{"compound": "tetragonal LuAu₂", "space_group": "I4/mmm", "method": "r2SCAN meta-GGA", "lattice constant a [Å]": 3.653, "lattice constant c [Å]": 8.936, "lab value": "a = 3.623, c = 8.875 Å (MoSi2 type)"}
{"compound": "scheelite-type barium molybdate(VI)", "space_group": "I4₁/a", "method": "r2SCAN+D4", "lattice constant a [Å]": 5.599, "lattice constant c [Å]": 12.699, "lab value": "a = 5.584, c = 12.822 Å (scheelite, tetragonal, 300 K, powder XRD)"}
{"compound": "YNiSi3", "space_group": "Cmmm", "method": "HSE06+D3", "lattice constant a [Å]": 3.854, "lattice constant b [Å]": 20.700, "lattice constant c [Å]": 3.869, "lab value": "a = 3.93, b = 21.021, c = 3.96 Å (single crystal, single-crystal X-ray diffraction, on the paper's own axes)"}
{"compound": "orthorhombic calcium metaniobate", "space_group": "Pbcn", "method": "revPBE+D3", "lattice constant a [Å]": 14.997, "lattice constant b [Å]": 5.793, "lattice constant c [Å]": 5.223, "lab value": "a = 14.981, b = 5.749, c = 5.224 Å (powder, X-ray diffraction, on the paper's own axes)"}
{"compound": "chalcopyrite copper aluminum selenide", "space_group": "I4̄2d", "method": "HSE06+D3", "lattice constant a [Å]": 5.551, "lattice constant c [Å]": 10.895, "lab value": "a = 5.602, c = 10.95 Å (chalcopyrite)"}
{"compound": "Ni3S4", "space_group": "Fd-3m", "method": "BEEF-vdW", "lattice constant a [Å]": 9.530, "lab value": "a = 9.46 Å (cubic)"}
{"compound": "Ni3S2", "space_group": "R32", "method": "revPBE", "lattice constant a [Å]": 5.762, "lattice constant c [Å]": 7.193, "lab value": "a = 5.73, c = 7.13 Å (heazlewoodite)"}
{"compound": "Tl4CdI6", "space_group": "P4/mnc", "method": "vdW-DF3-opt2", "lattice constant a [Å]": 9.125, "lattice constant c [Å]": 9.637, "lab value": "a = 9.232, c = 9.601 Å (293 K, diffraction)"}
{"compound": "Heusler Ru₂MnGa", "method": "PBE+D3", "lattice constant a [Å]": 5.933, "lab value": "a = 5.992 Å (L21, 298 K)"}
{"compound": "Nb5Ga3", "space_group": "I4/mcm", "method": "BLYP", "lattice constant a [Å]": 10.488, "lattice constant c [Å]": 5.155, "lab value": "a = 10.32, c = 5.06 Å (W5Si3 type)"}
{"compound": "CuCd(SeO3)2", "space_group": "P21/c", "method": "optB86b-vdW", "lattice constant a [Å]": 7.577, "lattice constant b [Å]": 10.440, "lattice constant c [Å]": 7.210, "cell angle β [degrees]": 93.74}
{"compound": "C40 tantalum disilicide", "method": "r2SCAN-L", "lattice constant a [Å]": 4.795, "lattice constant c [Å]": 6.562, "lab value": "a = 4.784 Å (hexagonal)"}
{"compound": "monoclinic cadmium tetraphosphide", "space_group": "P2₁/c", "method": "HSE06 hybrid DFT", "lattice constant a [Å]": 5.295, "lattice constant b [Å]": 5.168, "lattice constant c [Å]": 7.645, "cell angle β [degrees]": 99.03, "lab value": "a = 5.27, b = 5.19, c = 7.66 Å (X-ray diffraction, on the paper's own axes)"}
{"compound": "Magnéli phase V₅O₉", "space_group": "P1̄", "method": "SCAN", "lattice constant a [Å]": 5.483, "lattice constant b [Å]": 6.950, "lattice constant c [Å]": 8.365, "cell angle α [degrees]": 69.87, "cell angle β [degrees]": 74.90, "cell angle γ [degrees]": 71.02, "lab value": "a = 5.467, b = 7.007 Å (X-ray diffraction, on the paper's own axes)"}
{"compound": "orthorhombic copper metagermanate", "space_group": "Pmma", "method": "revPBE+D3", "lattice constant a [Å]": 8.319, "lattice constant b [Å]": 2.985, "lattice constant c [Å]": 4.883, "lab value": "a = 8.47 Å (295 K, b of the source's Pbmm setting, on the paper's own axes)"}
{"compound": "C15 YFe₂", "method": "r2SCAN0", "lattice constant a [Å]": 7.558, "lab value": "a = 7.363 Å (MgCu2 type (C15))"}
{"compound": "C15 LuFe₂", "space_group": "Fd3̄m", "method": "HSE06+D3", "lattice constant a [Å]": 7.314, "lab value": "a = 7.217 Å"}
{"compound": "fcc elemental lead", "method": "DFT (PBEsol)", "lattice constant a [Å]": 4.936, "lab value": "a = 4.95 Å (fcc (A1), 293 K, 99.99% purity, X-ray diffraction)"}
{"compound": "monoclinic molybdenum(V) fluoride", "space_group": "C2/m", "method": "r2SCAN+D4", "lattice constant a [Å]": 9.468, "lattice constant b [Å]": 14.171, "lattice constant c [Å]": 5.024, "cell angle β [degrees]": 97.70, "lab value": "a = 9.65, b = 14.245, c = 5.31 Å (293 K, powder XRD, on the paper's own axes)"}
{"compound": "monoclinic Ba₂GaSe₄", "space_group": "P2₁/c", "method": "DFT (PBE)", "lattice constant a [Å]": 13.359, "lattice constant b [Å]": 6.520, "lattice constant c [Å]": 20.988, "cell angle β [degrees]": 104.32, "lab value": "a = 13.239, b = 6.431, c = 20.643 Å (single crystal, single-crystal X-ray diffraction, on the paper's own axes)"}
{"compound": "tetragonal manganomanganic oxide", "space_group": "I4₁/amd", "method": "r2SCAN meta-GGA", "lattice constant a [Å]": 5.760, "lattice constant c [Å]": 9.419, "lab value": "a = 5.76, c = 9.46 Å (hausmannite)"}
{"compound": "sulvanite copper niobium sulfide", "space_group": "P4̄3m", "method": "B3LYP", "lattice constant a [Å]": 5.683, "lab value": "a = 5.501 Å (powder XRD)"}
{"compound": "monoclinic Na₂CdGe₂S₆", "space_group": "Cc", "method": "DFT (PBEsol)", "lattice constant a [Å]": 7.300, "lattice constant b [Å]": 12.649, "cell angle β [degrees]": 99.08}
{"compound": "alpha-elemental tin", "space_group": "Fd3̄m", "method": "r2SCAN+D3", "lattice constant a [Å]": 6.535, "lab value": "a = 6.49 Å (α (grey, cubic))"}